First-principles data

NaSrSn2P2 (P4mm) was studied in r²SCAN+rVV10, where its calculated band gap equals 0.00 eV.
Within HSE06, thallium molybdate (P212121) is found to have a calculated band gap of 4.07 eV.
Within DD-r²SCANH with spin-orbit coupling, BaBrO2(ClO2) (Cm) is found to have a calculated band gap of 5.46 eV.
AgGaI4 (I-4) was studied in G0W0 with spin-orbit coupling, where its calculated band gap equals 3.75 eV.
Li2TiCl6 (C2/m) was studied in HSE06, where its calculated band gap equals 3.40 eV.
palladium diarsenide (C2/c) was studied in r²SCAN+rVV10, where its calculated band gap equals 0.51 eV.
Tl3VO4 (P63) was studied in HSE06, where its calculated band gap equals 3.41 eV.
Within DD-r²SCANH with spin-orbit coupling, PbIF (P4/nmm) is found to have a calculated band gap of 2.75 eV.
Li2BeZnSb2 (P-4m2) was studied in HSE06, where its calculated band gap equals 1.13 eV.
CrSBr (P42/mmc) was studied in HSE06, where its calculated band gap equals 1.35 eV. Experimentally, CrSBr (FeOCl-type layered, Pmmn) has a band gap of 1.54 eV (scanning tunnelling spectroscopy).
Ga2Se2S (Cc) was studied in HSE06, where its calculated band gap equals 2.72 eV.
Within HSE06, arsenopyrite-type RuSbTe is found to have a calculated band gap of 1.51 eV. In experiments on RuSbTe (P21/c), the band gap is 0.5 eV.
sodium tetrafluoroaurate (I4/mcm) was studied in DD-r²SCANH with spin-orbit coupling, where its calculated band gap equals 7.05 eV.
Rb2BiS2F (P-3m1) was studied in DD-r²SCANH with spin-orbit coupling, where its calculated band gap equals 2.14 eV.
Within HSE06, KZnScSe3 (Cmcm) is found to have a calculated band gap of 2.56 eV.
SrTa2O6 (Pnma) was studied in HSE06, where its calculated band gap equals 4.86 eV. Experiment gives it a band gap of 4.4 eV (orthorhombic).
Within r2SCAN, SrAg2 (Imma) is found to have a calculated band gap of 0.00 eV.
neodymium niobate (P21/c) was studied in HSE06 (remark: 4f levels left out), where its calculated band gap equals 4.79 eV.
Within HSE06, K3AlAs2O6 (P-3m1) is found to have a calculated band gap of 4.46 eV.
Within r2SCAN, IrSbS (P21/c) is found to have a calculated band gap of 0.84 eV.
Within r2SCAN, CsCl-type tin antimonide is found to have a calculated band gap of 0.00 eV. When SnSb (phase not stated) is measured, the band gap is 0 eV (a metal, no gap).
Within r2SCAN, germanium difluoride (P212121) is found to have a calculated band gap of 4.50 eV.
Within r2SCAN, LiBaSrAu (Pmmn) is found to have a calculated band gap of 0.00 eV.
ZnB2O4 (C2) was studied in HSE06, where its calculated band gap equals 6.04 eV.